Calculated properties

formula & symmetry & case & functional & volume [Å³ per atom] & experiment \\
\hline
Ag3In4Bi & Pm & - & GGA-PBEsol & 22.7 & - \\
Fe2Pt3CoNi2 & #25 & - & GGA-PBEsol & 12.6 & - \\
RuCoNiSi6 & #156 & external pressure of 4.5 GPa & GGA-PBE & 13.4 & - \\
KLaRu2O6 & #121 & under biaxial strain of -1.5% in the (001) plane & MACE-MPA-0 (machine-learned potential) & 12.3 & - \\
Ca2HgSb & #225 & under biaxial strain of +2% in the (111) plane & GGA-PBEsol & 27.6 & - \\
W2TaReS8 & #187 & - & PBE+D3(BJ) & 17.7 & - \\
MgCaZnO3 & #156 & - & GGA-PBE & 14.1 & - \\
Hf2TiC2N & #164 & - & MACE-MPA-0 (machine-learned potential) & 11.5 & - \\
Ga4PBi2Sb & #121 & external pressure of 2 GPa & PET-MAD-S 1.6+D3(BJ) (machine-learned potential) & 26.5 & - \\
Nb4CNS2 & #164 & - & GGA-PBE & 13.7 & - \\
PtCrO2 & #12 & uniaxially strained by +2.4% along [001] & GGA-PBEsol & 10.8 & - \\
marcasite FeS2 & #58 & uniaxially strained by -0.8% along [001] & GGA-PBE & 13.5 & unstrained FeS2 (Pnnm): volume = 13.61 Å³/atom (diffraction) \\
Sn2InN & #194 & - & DFT-LDA & 20.0 & - \\
HfNb3O8 & Immm & at 3 GPa & SevenNet-l3i5 (machine-learned potential) & 12.3 & - \\
VCuO4 & #74 & uniaxially strained by +3% along [001] & DFT-LDA & 10.3 & - \\
Ga5BP6 & Cm & - & PET-OMat-S (machine-learned potential) & 19.0 & - \\
PbSb2O6-type SrSb2O6 & P-31m & -1% uniaxial strain along [0001] & PET-OMat-S (machine-learned potential) & 15.0 & unstrained SrSb2O6 (P-31m): volume = 14.35 Å³/atom (294 K, diffraction) \\
Ga3AlP4 & #38 & external pressure of 6 GPa & DFT-LDA & 19.0 & - \\
CoCu2 & #139 & under biaxial strain of +1% in the (110) plane & vdW-DF-cx & 11.2 & - \\
YSc4InN6 & #8 & uniaxially strained by -1.5% along [010] & r²SCAN & 12.1 & - \\
HgZnSe2 & #156 & - & Stillinger-Weber (force field) & 25.3 & - \\
K4P3Br3 & #8 & - & PET-OMAD-S (machine-learned potential) & 39.0 & - \\
AlBNSb & Cm & - & GGA-PBEsol & 15.6 & - \\
TiO2(B) & C2/m & -3% biaxial strain in the (001) plane & GGA-PBEsol & 11.5 & unstrained TiO2 (P42/mnm): volume = 10.39 Å³/atom (diffraction) \\
RuSi2 & #225 & - & LAK & 15.1 & - \\
NbNO & #109 & uniaxially strained by +2% along [110] & WC & 13.2 & unstrained NbNO (P21/c): volume = 10.65 Å³/atom (diffraction) \\
2H-SiC & - & under biaxial strain of +1% in the (11-20) plane & GFN1-xTB (tight binding) & 11.5 & unstrained SiC (P63mc): volume = 10.34 Å³/atom (diffraction) \\
TeMoO6 & #127 & external pressure of 15 GPa & GGA-PBEsol & 11.7 & - \\
WMoO6 & P4cc & at 5 GPa & GGA-PBEsol & 12.7 & - \\
PtSi & #198 & - & PET-OMat-S (machine-learned potential) & 15.4 & PtSi (Pnma): volume = 14.79 Å³/atom (diffraction) \\
Pd4SiGe3 & #107 & uniaxially strained by -2.4% along [100] & GGA-PBE & 15.5 & - \\
ZrTaAlC & #164 & - & MACE-MPA-0 (machine-learned potential) & 15.7 & - \\